First-principles data

When monoclinic Al2Si2O7 [C2/c, #15] is calculated with DFT-r2SCAN, the static dielectric constant κ is 6.4. When rhombohedral germanium(II) telluride is calculated with r2SCAN and r2SCAN+rVV10, the static dielectric constant κ is 82.5. We ran r2SCAN+U and PBEsol+U on SnV4S8 [F-43m] and found that its static dielectric constant κ is 13.4. When triclinic CoBaP2O7 [P-1, #2] is calculated with r2SCAN+U and HSE06, the static dielectric constant κ is 8.4. We ran DFT-r2SCAN on tetragonal NbPrNaKO5 [P4/nmm, #129] and found that its static dielectric constant κ is 12.9. We ran DFT-r2SCAN on hexagonal Ga2P3O9F3 [P63/m, #176] and found that its static dielectric constant κ is 5.5. We ran r2SCAN and HSE06 on orthorhombic potassium octafluororhenate(VI) (K2ReF8) [Pnma, #62] and found that its static dielectric constant κ is 5.4. When KZn(BH4)3 [R3] is calculated with DFT-r2SCAN, the static dielectric constant κ is 5.3. We ran DFT-r2SCAN on orthorhombic Er2SiO4S [Cmce, #64] and found that its static dielectric constant κ is 12.9. When monoclinic Ge2OF4 [Cc, #9] is calculated with r2SCAN and r2SCAN+rVV10, the static dielectric constant κ is 6.2. When InSb3F18 [P-3c1] is calculated with r2SCAN and r2SCAN+rVV10, the static dielectric constant κ is 5.1. When monoclinic GaBa2SbO [P21/m, #11] is calculated with r2SCAN and r2SCAN+rVV10, the static dielectric constant κ is 18.2. We ran DFT-r2SCAN on 3C-carborundum and found that its static dielectric constant κ is 9.8. When it is measured, the static permittivity is 9.7 (3C, 300 K). When orthorhombic HfIn2TeO8 [Cmmm, #65] is calculated with DFT-r2SCAN, the static dielectric constant κ is 19.5. We ran r2SCAN and r2SCAN+rVV10 on orthorhombic fluorosulphonic acid (HSO3F) [P212121, #19] and found that its static dielectric constant κ is 3.5. When orthorhombic PdMg2O4 [Imma, #74] is calculated with DFT-r2SCAN, the static dielectric constant κ is 9.0. When monoclinic CuCa5O6 [C2/m, #12] is calculated with r2SCAN and HSE06, the static dielectric constant κ is 22.5. We ran r2SCAN+U and HSE06 on triclinic TiCr2FeO6 [P1, #1] and found that its static dielectric constant κ is 15.6. When normal spinel magnesium orthostannate [Fd-3m, #227] is calculated with DFT-r2SCAN, the static dielectric constant κ is 9.2. Measurements on Mg2SnO4 (alloy, Fd-3m) find a static permittivity of 7.6 (microwave cavity). We ran r2SCAN+U and HSE06 on triclinic NbCrF6 [P-1, #2] and found that its static dielectric constant κ is 6.5. We ran r2SCAN and r2SCAN+rVV10 on wurtzite-stannite SnHgAg2S4 and found that its static dielectric constant κ is 13.9. When pyrochlore ytterbium digermanate is calculated with r2SCAN and HSE06, the static dielectric constant κ is 15.0. When CuInSnSe4 [I-4] is calculated with r2SCAN and r2SCAN+rVV10, the static dielectric constant κ is 11.9. We ran r2SCAN and HSE06 on trigonal NbLi2F6 [P-31m, #162] and found that its static dielectric constant κ is 7.9. We ran DFT-r2SCAN on orthorhombic CdMg3O4 [Pmmm, #47] and found that its static dielectric constant κ is 16.2. When rhombohedral CdMgTeSe [R3m, #160] is calculated with r2SCAN and r2SCAN+rVV10, the static dielectric constant κ is 8.5. We ran DFT-r2SCAN on tetragonal GaAgSiS4 [I-4, #82] and found that its static dielectric constant κ is 8.2. We ran r2SCAN and r2SCAN+rVV10 on MgTe [F-43m] and found that its static dielectric constant κ is 7.2. In the lab, MgTe (β, wurtzite, P63mc) shows a static permittivity of 6.1. When orthorhombic Na3GdC3O9 [Ama2, #40] is calculated with r2SCAN and HSE06, the static dielectric constant κ is 7.2. We ran DFT-r2SCAN on tetragonal ScInAs2O8 [I-4m2, #119] and found that its static dielectric constant κ is 11.4. When monoclinic strontium tantalum oxynitride (SrTaO2N) [Cc, #9] is calculated with DFT-r2SCAN, the static dielectric constant κ is 66.1. Measurements on SrTaO2N (alloy, I4/mcm) find a static permittivity of 80 (film, capacitance). When ThRhSb [F-43m] is calculated with r2SCAN and r2SCAN+rVV10, the static dielectric constant κ is 25.3.